Simulation summary

MgCdTe2 (R3m), Mg-site Bi (Bi_{Mg}) (site 1 of 2), 1-in-8 replacement by HISS => calculated widest gap near the Fermi level 1.141 eV, calculated gap between filled and empty levels 1.141 eV, net spin moment of the cell 1 μB, largest spin moment on one atom 0.432 μB
pyrochlore lanthanum stannate, La-site Lu (Lu_{La}), 1-in-8 replacement by DFT-HSE06 => calculated widest gap near the Fermi level 4.469 eV, calculated gap between filled and empty levels 4.469 eV [experiment: undoped La2Sn2O7 (pyrochlore, Fd-3m): band gap = 4.3 eV]
MgCu2SiS4 (Pmn2_1), Mg-site Ag (Ag_{Mg}), 1-in-4 replacement by DFT-HSE06 => calculated widest gap near the Fermi level 2.996 eV, calculated gap between filled and empty levels 0.000 eV [experiment: undoped MgCu2SiS4 (orthorhombic, Pmn21): band gap = 3.2 eV]
Ba3CaSe4 (Cmmm) by DSH => calculated widest gap near the Fermi level 3.402 eV, calculated gap between filled and empty levels 3.402 eV
WMo2S5Te, sheet by DFT-PBEsol => calculated widest gap near the Fermi level 1.673 eV, calculated gap between filled and empty levels 1.673 eV
24R-silicon carbide by HLE17 => calculated widest gap near the Fermi level 2.606 eV, calculated gap between filled and empty levels 2.606 eV [experiment: band gap = 2.73 eV (24-layer polytype, the lowest indirect exciton gap, at an unstated temperature)]
LaY2AlO6 (Pmn21), Lu substituting for La, 1 in 4 by rMS-RPBEl => calculated widest gap near the Fermi level 3.958 eV, calculated gap between filled and empty levels 3.958 eV
Ba2Sr2Ge2AsSe7 (P1), middle pair by HISS => calculated widest gap near the Fermi level 1.680 eV, calculated gap between filled and empty levels 1.680 eV
CsRbLi4Sb2 (Pmm2), neutral interstitial Rb (Rb_{i}), supercell of 32 atoms by DFT-PBEsol => calculated widest gap near the Fermi level 0.695 eV, calculated gap between filled and empty levels 0.000 eV
tetragonal barium peroxide (I4/mmm) by DFT-HSE06 => calculated widest gap near the Fermi level 3.723 eV, calculated gap between filled and empty levels 3.723 eV
Cs2GeClBr5 (I4mm), Ge-site Sn (Sn_{Ge}), 1-in-4 replacement by TM => calculated widest gap near the Fermi level 2.330 eV, calculated gap between filled and empty levels 1.283 eV
alpha-Cu3V2O8 (P-1), P substituting for V, 1 in 4 by DFT-HSE06 => calculated widest gap near the Fermi level 2.972 eV, calculated gap between filled and empty levels 2.972 eV, net spin moment of the cell 5.999 μB, largest spin moment on one atom 0.764 μB [experiment: undoped Cu3V2O8 (P-1): band gap = 2.18 eV (powder, diffuse reflectance)]
KBrF4 (potassium tetrafluorobromate) (I4/mcm) by r²SCAN50 => calculated widest gap near the Fermi level 8.614 eV, calculated gap between filled and empty levels 8.614 eV
Ga6Al15Si2P19 (P1), two widely spaced dopants by DFT-HSE06 (remark: doubtful: the cells may be in different spin or electronic states, so their differences needn't come from the stated change) => calculated widest gap near the Fermi level 1.592 eV
LaBiO2Te (I4mm), neutral La vacancy, 25-atom cell by DFT-r2SCAN (remark: doubtful: the cell, or its vacuum, may be too small for this result) => calculated widest gap near the Fermi level 0.435 eV, calculated gap between filled and empty levels 0.269 eV
MgZn3S4 (I-42m), Au substituting for Mg, 1 in 4 by r²SCAN0 => calculated widest gap near the Fermi level 2.532 eV, calculated gap between filled and empty levels 0.000 eV, largest spin moment on one atom 0.250 μB [experiment: Zn0.75Mg0.25S (alloy, P63mc): band gap = 3.95 eV (film, 300 K, optical transmission)]